DFT results

compound & symmetry & system & functional & remark & result & experiment \\
\hline
Ni$_7$PtSi$_8$ & Cm & - & RPBE & - & density of states within about 0.4 eV of the Fermi level 0.299 states/eV per atom & - \\
Al$_3$GaInAs$_5$ & Imm2 & - & PET-MAD-S 1.6 (machine-learned potential) & - & volume 23.9 Å³ per atom & - \\
Hg$_2$PbSSe$_2$ & P$\bar{3}$m1 & - & revPBE & - & volume 25.9 Å³ per atom & - \\
211 MAX phase AlNb$_2$C & - & external pressure of 3 GPa & revPBE+SOC & - & density of states within about 0.2 eV of the Fermi level 0.401 states/eV per atom & - \\
half-Heusler LuNiSb & F-43m & +3.6% biaxial strain in the (111) plane, other dimensions held & PBE0 & - & calculated smallest direct gap 1.857 eV & - \\
WS$_3$ & P4/nmm & - & DFT (r2SCAN) & doubtful: it includes the strain energy of another functional's geometry & energy relative to the P6/mmm structure -53.55 meV/atom & - \\
InCuO & Aem2 & -2% uniaxial strain along [100] & DFT (PBE) & - & density of states within about 0.4 eV of the Fermi level 0.194 states/eV per atom; energy relative to the unstrained cell 0.330 meV/atom; uniaxial stress, positive in tension -0.280 GPa & - \\
Bi$_2$Cu$_3$Ag$_3$ & Pmm2 & - & DFT (PBE) & - & longest distance from Ag to its first shell of neighbours 3.330 Å & - \\
SnMoTe4 & P21/m & - & DFT-LDA & - & density of states within about 0.4 eV of the Fermi level 0.632 states/eV per atom & - \\
SnPbSr$_2$O$_6$ & I4/m & external pressure of 6 GPa & RPBE & - & calculated band gap 1.28 eV & - \\
MoWO$_6$ & - & sheet, -0.75% in-plane biaxial strain & DFT-LDA & doubtful & electron affinity 7.65 eV & - \\
hcp Ni & - & ε_[1$\bar{1}$00] = -1.6%, uniaxial & MACE-MPA-0 (machine-learned potential) & - & volume 10.8 Å³ per atom & unstrained Ni (Fm-3m): volume = 10.94 Å³/atom (293 K, diffraction) \\
Li2Pt7Pd7 & C2 & +0.5% biaxial strain in the (001) plane & PET-OMat-S (machine-learned potential) & - & energy relative to the unstrained cell 0.675 meV/atom; mean in-plane stress, positive in tension 1.426 GPa & - \\
Nb$_7$HfC$_2$N$_6$ & Pmm2 & - & DFT (PBE) & - & volume 11.0 Å³ per atom & - \\
MgGeZn$_2$O$_4$ & Ima2 & - & MACE-MPA-0 (machine-learned potential) & - & formation energy -1.61 eV per atom & - \\
CaBe$_3$O$_4$ & I$\bar{4}$2m & - & r2SCAN+rVV10 & - & bulk modulus 160 GPa & - \\